| Crystal | Space group | Method | Remark | Volume [Å³/atom] | experiment |
|---|---|---|---|---|---|
| TiBr2 | P-3m1 | optB86b-vdW | - | 24.3 | - |
| CeN | Fm-3m | PBE0 | - | 17.5 | volume = 15.73 Å³/atom (diffraction) |
| MnP-type PtGe | Pnma | r²SCANh | - | 16.3 | volume = 16.14 Å³/atom (diffraction) |
| tetragonal TlInTe2 | I4/mcm | vdW-DF3-opt2 | - | 32.6 | volume = 32.28 Å³/atom (diffraction) |
| rock-salt YSb | Fm-3m | HSEsol | - | 28.8 | volume = 29.28 Å³/atom (diffraction) |
| cubic TiBr4 | - | r²SCAN | - | 37.8 | volume = 35.67 Å³/atom (diffraction) |
| RbPb2Cl5 | P2_1/c | revPBE+D3 | - | 28.4 | - |
| Sr3Cu2Sc2O5S2 | I4/mmm | r²SCAN | - | 15.3 | volume = 15.42 Å³/atom (diffraction) |
| CePt | Cmcm | B3LYP | - | 26.0 | volume = 23.78 Å³/atom (diffraction) |
| PrFe4P12 | Im-3 | r²SCAN, at 300 K with vibrations | - | 14.1 | volume = 14.03 Å³/atom (diffraction) |
| Hg3AsS4Cl | P6_3mc | r²SCAN+D4 | - | 24.4 | - |
| KB3O5 | P2_1/c | rev-vdW-DF2 | - | 12.1 | - |
| RuO2 | P4_2/mnm | AM05 | - | 10.3 | volume = 10.45 Å³/atom (diffraction) |
| Fe2CoGa | F-43m | r²SCAN | - | 11.8 | Fe2CoGa (Fm-3m): volume = 11.99 Å³/atom (diffraction) |
| A15 Zr3Au | - | BLYP | - | 22.0 | volume = 20.64 Å³/atom (diffraction) |
| cubic BaF2 | Fm-3m | r²SCAN0 | - | 19.6 | volume = 19.86 Å³/atom (diffraction) |
| beta-AgI | P63mc | GGA-PBE | - | 36.4 | volume = 34.03 Å³/atom (diffraction) |
| NdFeO3 perovskite | - | LAK | - | 12.2 | volume = 11.82 Å³/atom (293 K, diffraction) |
| pyrite FeS2 | Pa-3 | revPBE | - | 13.4 | volume = 13.24 Å³/atom (diffraction) |
| HfAg | P4/nmm | HSE | - | 19.6 | - |
| Cs2CrO4 | Pnma | BLYP | - | 23.9 | volume = 20.71 Å³/atom (diffraction) |
| ZnSc2S4 thiospinel | - | PBE0 | - | 20.7 | - |
| Cd4P2I3 | Pbca | r²SCAN+rVV10 | - | 28.8 | volume = 28.83 Å³/atom (diffraction) |
| WB4 | P63/mmc | GGA-PBE | - | 8.3 | - |
| antifluorite Li2S | Fm-3m | r²SCAN+D3 | - | 14.9 | volume = 15.62 Å³/atom (diffraction) |
| C15 LaRu2 | Fd-3m | AM05 | - | 18.2 | volume = 19.10 Å³/atom (diffraction) |
| orthorhombic GeS2 | - | GGA-PBE | it relaxed far from the starting structure | 29.6 | volume = 24.82 Å³/atom (diffraction) |
| B2 YMg | Pm-3m | vdW-DF2 | - | 27.9 | volume = 27.37 Å³/atom (diffraction) |
| IrS2 | Pnma | r²SCAN+D4 | - | 16.6 | volume = 16.54 Å³/atom (diffraction) |
| CsCl-type TmAu | Pm-3m | r²SCANh | - | 21.8 | volume = 21.73 Å³/atom (diffraction) |
| Na3Si17 | Fd-3m | r²SCAN+D4 | - | 19.8 | - |
| Tm2CdS4 | Fd-3m | rev-vdW-DF2 | - | 24.4 | - |